* double perovskite WCa3O6: HSEsol+SOC (remark: without LO-TO splitting) highest zone-center phonon frequency 844 cm-1; vs experiment: highest zone-centre phonon = 811 cm⁻¹ (powder, Raman)
* InCu2BaS4 (I-42m, tetragonal): DFT (r2SCAN) calculated band gap 0.00 eV
* In2AlGaS4 (Cm), +1% biaxial strain in the (010) plane, other dimensions held: DD-r2SCANH calculated smallest direct gap 2.428 eV
* Ga2Ag3 (P-3m1, trigonal): WC density of states within about 0.2 eV of the Fermi level 0.256 states/eV per atom
* BiPbPtO6 (P312, trigonal), under biaxial strain of +2.4% in the (0001) plane, other dimensions fixed: hybrid DFT (HSE06) lowest optical phonon at the zone centre (negative if imaginary) 77.72 cm⁻¹
* BiIn (P4/nmm, tetragonal): hybrid DFT (HSE06) (remark: doubtful: it includes the strain energy of another functional's geometry) formation energy -0.03 eV/atom
* InIrFeHf (F-43m, cubic): MACE-MPA-0 (machine-learned potential) volume 16.5 Å³/atom
* Al2Ga2AsSb3 (P3m1, trigonal): BLYP volume 30.3 Å³/atom
* YTiRh2 (P4/mmm): PET-OMat-S (machine-learned potential) volume 17.5 Å³/atom
* CuAg3 (Pm-3m, cubic): DFT-PBEsol (remark: without LO-TO splitting) highest zone-center phonon frequency 193 cm-1
* ZnHg2MgCd2S6 (Cm, monoclinic), under biaxial strain of -1% in the (001) plane: MS1 calculated band gap 1.21 eV
* PdKO6Br (P312, trigonal): DFT-PBEsol (remark: doubtful) mean electron effective mass 2.40 m_e
* Sc2Ru3Ir (R-3m): mBEEF density of states within about 0.2 eV of the Fermi level 0.806 states/eV per atom
* Si5C2Ge3 (R3m, rhombohedral), at a pressure of 4 GPa: HSE12s calculated band gap 0.00 eV
* In2Ir2Sr (I4/mmm, tetragonal): HSEsol calculated band gap 0.00 eV
* hcp Ir, under biaxial strain of +1.2% in the (11-20) plane: DFT (r2SCAN) (remark: without LO-TO splitting) highest zone-center phonon frequency 184 cm-1
* BiLaO2Se (I4mm, tetragonal): DFT-PBEsol formation energy -2.07 eV/atom
* Ge2SSeTe2 (Pm, monoclinic): rVV10 density of states within about 0.2 eV of the Fermi level 0.092 states/eV per atom, shear modulus (Hill average) 14.71 GPa, Young's modulus (Hill average) 35.90 GPa, Poisson's ratio (Hill average) 0.220
* TiGeO4 (Pmn21): DFT-PBEsol (remark: doubtful: two programs disagree under PBEsol) mean lattice thermal conductivity at 300 K 11.37 W/(m K), mean lattice thermal conductivity at 300 K with a single isotope of each element 11.49 W/(m K)
* Rh3Ti2Y (P4/mmm, tetragonal): hybrid DFT (HSE06) calculated band gap 0.00 eV
* Ga4HgP4Te (R3m, rhombohedral): HISS volume 22.3 Å³/atom
* CaSrNBr (P-3m1, trigonal): PET-OMat-S (machine-learned potential) bulk modulus 48 GPa
* Mg2Zn2STe3 (Pmm2), +1% uniaxial strain along [100]: hybrid DFT (HSE06) calculated smallest direct gap 2.156 eV
* Ti2Si3 (P63/mmc, hexagonal): PET-OMat-S (machine-learned potential) bulk modulus 109 GPa
* NaCsTe (P-6m2, hexagonal): MS-B86bl volume 46.1 Å³/atom
* AuCrO2 (R-3m), on the lattice of AuNiO2: BEEF-vdW largest spin moment on one atom 2.840 μB
* ScTe (P4/nmm): HISS calculated band gap 0.00 eV
* Y2Ir2In (Immm): DFT (r2SCAN) density of states within about 0.2 eV of the Fermi level 0.644 states/eV per atom
* Zn5Ga (P-3m1, trigonal): hybrid DFT (HSE06) calculated band gap 0.00 eV
* WRu3Si4 (R3): r2SCAN+D3(BJ) volume 13.1 Å³/atom
* Cu2LuLaO2S2 (P4mm, tetragonal): r2SCAN+D3(BJ)-ATM hole mass (harmonic mean over directions) 0.866 m_e
* Mo3HfC2N2 (P3m1, trigonal): DFT-PBEsol bulk modulus 330 GPa